Computed values

Pb7SnS4Se4 [Cmmm] (-0.5% (100) biaxial strain) was studied in PET-MAD-S 1.6 (machine-learned potential), where its mean atomic volume equals 27.8 Å3/atom. PdNi [P4/nmm] was studied in DFT-PBE, where its mean atomic volume equals 13.2 Å3/atom. Within MACE-MPA-0 (machine-learned potential), CrNbTe4 [Cmmm] is found to have a mean atomic volume of 27.9 Å3/atom. Within DFT-PBE, Pb8S2Se3Te3 [Pmm2] is found to have a mean atomic volume of 32.0 Å3/atom. Within DFT-PBE, In2GaAlSe6 [R3] (+2% uniaxial deformation along [0001]) is found to have a mean atomic volume of 24.4 Å3/atom. Within DFT-PBE, RuCoAl2 [Fm-3m] (-0.8% uniaxial deformation along [111]) is found to have a mean atomic volume of 12.6 Å3/atom. Al2NP [Pmc21] was studied in PET-MAD-S 1.6 (machine-learned potential), where its mean atomic volume equals 14.8 Å3/atom. In experiments on unstrained Te (P3121), the volume is 34.00 Å³/atom (diffraction). Te [Pm-3m] (+0.75% (110) biaxial strain) was studied in DFT-PBE, where its mean atomic volume equals 32.9 Å3/atom. Within DFT-PBEsol, YReSi [P4/nmm] is found to have a mean atomic volume of 18.5 Å3/atom. Measurements on Ag2O (Pn-3m) find a volume of 17.98 Å³/atom (diffraction). hexagonal Ag2O [P-3m1] was studied in DFT (LDA), where its mean atomic volume equals 13.2 Å3/atom. Within PET-OMat-S (machine-learned potential), HfZrNb2O8 [Pmm2] is found to have a mean atomic volume of 11.2 Å3/atom. Within DFT-PBEsol, Ti3AlC2 MAX phase (+0.75% (0001) biaxial strain) is found to have a mean atomic volume of 12.6 Å3/atom. Within DFT-PBE, MnCoTe2 [P-3m1] (remark: doubtful) is found to have a mean atomic volume of 20.1 Å3/atom. When In2Te3 (F-43m) is measured, the volume is 35.18 Å³/atom (diffraction). In2Te3 [Cc] was studied in DFT (LDA), where its mean atomic volume equals 33.6 Å3/atom. ZnWO3 [R-3c] (+0.5% uniaxial deformation along [11-20]) was studied in DFT-PBEsol, where its mean atomic volume equals 10.5 Å3/atom. When PbZrO3 (Pbam) is measured, the volume is 14.27 Å³/atom (100 K, diffraction). Within DFT-PBEsol, PbZrO3 [Cmcm] is found to have a mean atomic volume of 13.9 Å3/atom.